With PBEsol, we obtain for La2YScO6 in Amm2, no. 38 an average volume per atom of 14.7 A^3/atom.

Calculations on TaW6 in I4/mmm, no. 139 (ε_biax = +1.5% in the (001) plane, all other strains zero) with GFN1-xTB (tight binding) yield a strain energy of 15.44 meV/atom and an average of the two in-plane principal stresses (tension taken as positive) of 9.318 GPa.

With PBEsol+D3, we obtain for ZnCd5Te6 in P31m (-1% biaxial strain in the (0001) plane) a calculated VBM–CBM gap of 0.64 eV.

Calculations on Ca2SnGeF8 in P4mm (on the lattice of Sr2SnGeF8) with MS2 yield a directional harmonic mean hole mass ⟨1/mh*⟩⁻¹ of 3.662 m_e.

Experimentally, SiO2 (P42/mnm) has an optical gap of 8.75 eV (single crystal, 290 K, optical absorption threshold). Calculations on SiO2 in I-4 with HSE06@PBE yield a calculated smallest direct gap of 7.438 eV.

Measurements on unstrained Lu2CdS4 (Fd-3m) find a volume of 23.41 Å³/atom (diffraction). With MACE-MPA-0 (machine-learned potential), we obtain for Lu2CdS4 in Fd-3m, no. 227 ((001) in-plane biaxial strain of +0.8%) an average volume per atom of 24.8 A^3/atom.

With PBE, we obtain for CdIn2HfO6 in P-6m2 an electronic DOS in a window of about ±0.2 eV centered on the Fermi energy of 0.104 states/eV per atom.

Calculations on PbHfO2S in P4/mmm, no. 123 (in the unit cell of BaHfO2S) with PBEsol yield a calculated smallest direct gap of 1.559 eV.

Calculations on Na3Cl2Br in P-6m2, no. 187 with PBE+D3(BJ) yield a calculated VBM–CBM gap of 3.99 eV.

With PET-MAD-S 1.6 (machine-learned potential), we obtain for Li6CSe in P-6m2 a C44 of 15.68 GPa.

Calculations on zinc-blende germanium carbide in F-43m, no. 216 ((001) in-plane biaxial strain of +2%) with MACE-MPA-0 (machine-learned potential) yield a strain energy of 8.769 meV/atom and an average of the two in-plane principal stresses (tension taken as positive) of 5.607 GPa.

Calculations on GeGa2Te4 in R-3m, no. 166 (ε_biax = +2.4% in the (0001) plane, all other strains zero) with rev-vdW-DF2 yield an electronic DOS in a window of about ±0.2 eV centered on the Fermi energy of 0.404 states/eV per atom and an average of the two in-plane principal stresses (tension taken as positive) of 2.189 GPa.

Calculations on NbGe2Sb in P3m1, no. 156 with PET-OMAD-S (machine-learned potential) (remark: doubtful: it includes the strain energy of another functional's geometry) yield a formation energy from the elements of 0.27 eV atom⁻¹.

Experiment gives unstrained NiFe (P4/mmm) a volume of 11.49 Å³/atom (diffraction). With PBEsol, we obtain for L10 NiFe in P4/mmm (+2.4% biaxial strain in the (001) plane) an average volume per atom of 11.1 A^3/atom.

Calculations on Ga6P5As in C222, no. 21 with GFN1-xTB (tight binding) yield a compression modulus of 67 GPa.

Calculations on cubic PZO (at a pressure of 8 GPa) with HSE06@PBE yield a calculated VBM–CBM gap of 3.49 eV.